Simulation summary

We ran RPBE on PtCoB2 (I-4m2) (+1.5% biaxial strain in the (001) plane) and found that its near-Fermi-level density of states (DOS, window half-width ≈ 0.2 eV) is 0.278 states/eV per atom, its elastic strain energy is 3.500 meV per atom and its avg. in-plane stress (+ = tension) is 4.242 GPa.

We ran GFN1-xTB (tight binding) on ordered In0.5Ga0.5N (R3m) (uniaxial [0001] strain of -1%) and found that its cell volume per atom is 14.9 Å^3/atom.

When ZrCu3O4 (P2/m) (at 1.5 GPa) is calculated with r2SCAN meta-GGA, the magnetization M is 0.12 μB per atom.

When fcc Cu is calculated with GFN1-xTB (tight binding), the bulk modulus is 72 GPa. Experiment gives it a bulk modulus of 137 GPa.